How well do first-principles methods describe YHg (Pm-3m)?

Volume. Calculations give 25.5 Å³/atom with rSCAN, 23.84 Å³/atom with DFT-LDA, 25.93 Å³/atom with MACE-MPA-0 (machine-learned potential), 24.72 Å³/atom with WC, 24.64 Å³/atom with DFT (PBEsol), 24.2 Å³/atom with vdW-DF-cx, 25.04 Å³/atom with r2SCAN+rVV10, 25.74 Å³/atom with optB88-vdW, 25.45 Å³/atom with r2SCAN meta-GGA, 25.02 Å³/atom with revTPSS, 25.15 Å³/atom with revPBE, 25.91 Å³/atom with DFT (PBE), 26.8 Å³/atom with RPBE and 25.65 Å³/atom with PET-MAD-S 1.6 (machine-learned potential). Experiment gives 24.92 Å³/atom (diffraction).

Lattice constant a. Calculations give 3.727 Å with DFT (PBE), 3.706 Å with r2SCAN meta-GGA and 3.666 Å with DFT (PBEsol). Measurements give 3.682 Å (CsCl type, 298 K) and 3.68 Å (diffraction).